DFT results

Sn5BaTe6 (space group C2/m), neutral missing Sn atom (VSn) (site 1 of 3), 36 atoms/cell by DFT-HSE06 -> calculated widest gap near the Fermi level 0.853 eV, calculated gap between filled and empty levels 0.000 eV
PdK2S2 (space group Cmc2_1) by LAK -> calculated widest gap near the Fermi level 1.537 eV, calculated gap between filled and empty levels 1.537 eV
ordered FeTe1.5Se0.5 (space group Pm) by PBE0 -> calculated widest gap near the Fermi level 1.857 eV, calculated gap between filled and empty levels 1.857 eV
CuHgF5 (space group P-1) by DFT-HSE06 (remark: doubtful) -> calculated widest gap near the Fermi level 2.195 eV
cinnabar-type CdTe, Ca-for-Cd substitution (CaCd), 8.33% Ca-doped by vdW-DF-cx -> calculated widest gap near the Fermi level 0.347 eV, calculated gap between filled and empty levels 0.347 eV [measured: undoped CdTe (F-43m): band gap 1.5 eV (single crystal, 300 K, photoacoustic absorption edge)]
Al2Ga4PAs5 (space group Pm), neutral missing Ga atom (VGa) (site 2 of 4), 24 atoms/cell by PBEsol+D3 -> calculated widest gap near the Fermi level 0.613 eV, calculated gap between filled and empty levels 0.000 eV
rhombohedral perovskite AlLaO3 by PBE0 -> calculated widest gap near the Fermi level 6.260 eV, calculated gap between filled and empty levels 6.260 eV [measured: band gap 5.6 eV (single crystal, optical measurement)]
AuAgCl4, neutral Cl on the Au site (ClAu) in a sheet, 36 atoms/cell by r²SCAN+D3(BJ)-ATM -> calculated widest gap near the Fermi level 1.352 eV, calculated gap between filled and empty levels 1.352 eV
Ga4BNP4 (space group R3m), Pb-for-Ga substitution (PbGa) (site 4 of 4), substituted fraction x = 1/12 by DFT-HSE06 -> calculated widest gap near the Fermi level 1.269 eV, calculated gap between filled and empty levels 0.188 eV, net spin moment of the cell 1 μB, largest spin moment on one atom 0.136 μB
ordered Y3Sc0.5Ga0.5N4 (space group P2/m) by DFT-HSE06 -> calculated widest gap near the Fermi level 1.304 eV, calculated gap between filled and empty levels 1.304 eV
ordered AgGaS0.5Te1.5 (space group C2), As-for-Te substitution (AsTe) (site 1 of 2), substituted fraction x = 1/12 by DFT-HSE06 -> calculated widest gap near the Fermi level 0.707 eV, calculated gap between filled and empty levels 0.491 eV, net spin moment of the cell 1 μB, largest spin moment on one atom 0.304 μB
Se2S (space group P2_1) by evGW0@r²SCAN -> calculated widest gap near the Fermi level 2.626 eV, calculated gap between filled and empty levels 2.626 eV
tetragonal MoSrO4, Cd-for-Sr substitution (CdSr), substituted fraction x = 1/4 by DFT-HSE06 -> calculated widest gap near the Fermi level 4.746 eV, calculated gap between filled and empty levels 4.746 eV
HgCd5S4Te2 (space group P1), neutral Hg on the Te site (HgTe) (next to 3 Cd and 1 Hg), 24 atoms/cell by HISS -> calculated widest gap near the Fermi level 0.887 eV, calculated gap between filled and empty levels 0.887 eV
double perovskite La2MgGeO6, Ca-for-La substitution (CaLa), substituted fraction x = 1/8 by DFT-PBEsol (remark: doubtful: the moment doesn't fit the electron count, so bands are partly filled on this k-mesh) -> calculated widest gap near the Fermi level 4.533 eV, calculated gap between filled and empty levels 0.000 eV
Cd3Zn4Se7 (space group R3), neutral O interstitial, 28-atom cell by LC-ωPBE -> calculated widest gap near the Fermi level 6.534 eV, calculated gap between filled and empty levels 6.534 eV
tetragonal SrHfO3 (space group I4/mcm), Mg substituting for Sr, 1 in 6 by DFT-PBEsol -> calculated widest gap near the Fermi level 4.109 eV, calculated gap between filled and empty levels 4.109 eV [measured: undoped SrHfO3 (cubic perovskite, Pm-3m): band gap 6.1 eV]
MnK4Cl6 (space group Im-3m), Br-for-Cl substitution (BrCl), substituted fraction x = 1/18 by DD-r²SCANH -> calculated widest gap near the Fermi level 6.791 eV, calculated gap between filled and empty levels 6.791 eV, net spin moment of the cell 15 μB, largest spin moment on one atom 4.688 μB
VTa2O6 (space group C2/m) by DFT-HSE06 -> calculated widest gap near the Fermi level 2.554 eV, calculated gap between filled and empty levels 2.554 eV, largest spin moment on one atom 2.442 μB
Ag2BaF8 (space group I422), Au-for-Ag substitution (AuAg), substituted fraction x = 1/6 by TASK -> calculated widest gap near the Fermi level 1.936 eV, calculated gap between filled and empty levels 1.936 eV
Ag2Ba2SeTeF2 (space group P4mm), Br-for-Se substitution (BrSe), substituted fraction x = 1/4 by DFT (LDA) -> calculated widest gap near the Fermi level 1.069 eV, calculated gap between filled and empty levels 0.000 eV
ordered Mg0.25Cd0.5Zn0.25Te (space group R3m) by DFT (LDA) -> calculated widest gap near the Fermi level 0.735 eV, calculated gap between filled and empty levels 0.735 eV
Si (space group P2_1/m), neutral He interstitial (He_i), 36 atoms/cell by DFT (LDA) -> calculated widest gap near the Fermi level 0.701 eV, calculated gap between filled and empty levels 0.701 eV [measured: undoped Si (diamond structure, Fd-3m): band gap 1.12 eV]
GeSe, Al-for-Ge substitution (AlGe) in a sheet, 3.7% Al-doped by DFT (LDA) (remark: doubtful) -> calculated widest gap near the Fermi level 1.119 eV
M'-TaYO4, Sc-for-Ta substitution (ScTa), substituted fraction x = 1/4 by DFT-HSE06 -> calculated widest gap near the Fermi level 3.625 eV, calculated gap between filled and empty levels 2.013 eV, net spin moment of the cell 2 μB, largest spin moment on one atom 0.812 μB [measured: undoped TaYO4 (P2/c): band gap 5.1 eV (powder, absorption edge and luminescence excitation)]
Li4Sr3Si2N6 (space group C2/m), neutral Li vacancy, 45-atom cell by DFT-HSE06 -> calculated widest gap near the Fermi level 3.334 eV, calculated gap between filled and empty levels 0.000 eV
CuRb2F5 (space group P4/mmm) by revPBE0 (remark: doubtful) -> calculated widest gap near the Fermi level 4.331 eV
CuBSSe (space group Cc), Te-for-S substitution (TeS), substituted fraction x = 1/10 by r²SCAN+rVV10 -> calculated widest gap near the Fermi level 1.594 eV, calculated gap between filled and empty levels 1.594 eV
antifluorite Mg2C, Se-for-Mg substitution (SeMg), 6.25% Se-doped by DD-r²SCANH -> calculated widest gap near the Fermi level 1.077 eV, calculated gap between filled and empty levels 1.077 eV
ZnS (space group P3m1), Be substituting for Zn (site 5 of 8), 1 in 24 by r²SCAN+rVV10 -> calculated widest gap near the Fermi level 2.816 eV, calculated gap between filled and empty levels 2.816 eV [measured: undoped ZnS (phase not stated): band gap 3.6 eV (bulk)]
K3Cu2O4 (space group Cmcm) by HISS (remark: doubtful) -> calculated widest gap near the Fermi level 2.377 eV
CrTl2AgCl6 (space group C2/m) by GW (G0W0@r²SCAN) -> calculated widest gap near the Fermi level 3.255 eV, calculated gap between filled and empty levels 3.255 eV